First-principles data

crystal  symmetry  system  functional  electron work function [eV]  experiment
hexagonal Ca₂PtInGaAs₃  No. 187  (112̄1) surface  r2SCAN+rVV10  4.11  -
tetragonal Pb₅Te₄I  No. 87  (101) surface  DFT (r2SCAN)  3.74  -
orthorhombic Gd-Re-Co compound GdReCo  No. 74  (011) surface  DFT (r2SCAN)  2.87  -
orthorhombic Rb-Ag-Au compound RbAg₂Au₃  No. 65  (130) surface  DFT (r2SCAN)  3.61  -
orthorhombic Rh-Ga compound RhGa₆  No. 68  (001) surface  DFT-PBEsol  4.45  -
CsCl-type LiAg  -  (210) surface  DFT (r2SCAN)  3.30  -
monoclinic Ti-Nb compound TiNb₂  No. 11  (221) surface  r2SCAN+rVV10  3.61  -
Lu6RhN4  I4/mmm  (110) surface  DFT (r2SCAN)  2.82  -
Sc2TaB6  P6/mmm  (10-13) surface  DFT (r2SCAN)  3.98  -
tetragonal Li-In-Sn compound Li₂In₃Sn₃  No. 119  (001) surface  DFT (r2SCAN)  4.61  -
hexagonal Mo-Zn compound MoZn₂  No. 194  (112̄2) surface  DFT-PBEsol  4.49  -
tetragonal BaCuSbF  No. 129  (101) surface  r2SCAN+rVV10  4.01  -
pyrite iridium ditelluride  -  (110) surface  r2SCAN+rVV10  4.79  IrTe2 (P-3m1): work function = 5.3 eV (single crystal, (001) face, 298 K, photoemission secondary-electron edge)
trigonal zirconium tungsten germanide (Zr₄WGe₃)  No. 162  (101̄1) surface  DFT (r2SCAN)  3.44  -
tetragonal titanium tin telluride (Ti₅SnTe₂)  No. 140  (101) surface  r2SCAN+rVV10  3.95  -
hexagonal Ru-Ir compound RuIr₂  No. 194  (101̄0) surface  r2SCAN+rVV10  5.29  -
orthorhombic niobium copper silicide (NbCuSi)  No. 62  (101) surface  DFT (r2SCAN)  4.81  -
Zr3Co3CuSnBi2  Imm2  (100) surface, no spin  r2SCAN+rVV10  4.12  -
Ti3Ru2OsP3  Amm2  (140) surface  r2SCAN+rVV10  4.35  -
hexagonal Yb-Cu-Al compound YbCu₂Al  No. 194  (101̄2) surface  DFT (r2SCAN)  3.65  -
monoclinic Y₂Sc₄SiS₅  No. 12  (131) surface  DFT (r2SCAN)  2.83  -
cubic Li-Pd-Ag compound Li₂PdAg  No. 225  (111) surface  DFT (r2SCAN)  3.53  -
orthorhombic Th-Cu-Sn compound ThCu₅Sn  No. 62  (010) surface  r2SCAN+rVV10  4.06  -
cubic niobium iridium silicide (Nb₆IrSi)  No. 210  (100) surface  DFT (r2SCAN)  3.93  -
tetragonal Nb₅GeSb₂  No. 140  (111) surface  r2SCAN+rVV10  4.16  -
Ca2Rh3In  R-3m  (10-11) surface  DFT (r2SCAN)  2.64  -
cubic Pa-Au-Sn compound PaAu₂Sn  No. 225  (111) surface  DFT-PBEsol  4.64  -
orthorhombic Ca-Cu-Ga compound CaCu₂Ga  No. 62  (011) surface  DFT (r2SCAN)  2.27  -
cubic Li-Sc-Al compound LiScAl₂  No. 225  (110) surface  r2SCAN+rVV10  3.54  -
rhombohedral Ti-W-Re-Os compound Ti₂W₃Re₂Os  No. 166  (112̄3) surface  DFT (r2SCAN)  4.16  -
BiAlSe2  R-3m  (01-18) surface  r2SCAN+rVV10  4.90  -
OsIr2Al2Ge5  I4/mmm  (211) surface  DFT (r2SCAN)  4.52  -